Calculated properties

* zinc-blende GaSb (F-43m), -4.5% biaxial strain in the (111) plane: CHGNet 0.3.0+D3(BJ) (machine-learned potential) (remark: without LO-TO splitting) highest-frequency Γ mode without LO–TO splitting 146 cm^-1; vs measured: GaSb (F-43m): highest zone-centre phonon 226 cm⁻¹ (by Raman scattering, on a bulk sample)
* α-Fe: rev-vdW-DF2 average volume per atom 11.1 Å^3/atom; vs measured: volume 11.64 Å³/atom (10 K, diffraction)
* Ti$_2$SrBaO$_6$ (Fm$\bar{3}$m): GGA-PBEsol (remark: without LO-TO splitting) highest-frequency Γ mode without LO–TO splitting 781 cm^-1
* Pb2ZrTiO6 (Pmm2), -2.25% biaxial strain in the (100) plane, other dimensions held: GGA-PBE (remark: doubtful) m$_e$* 0.93 mₑ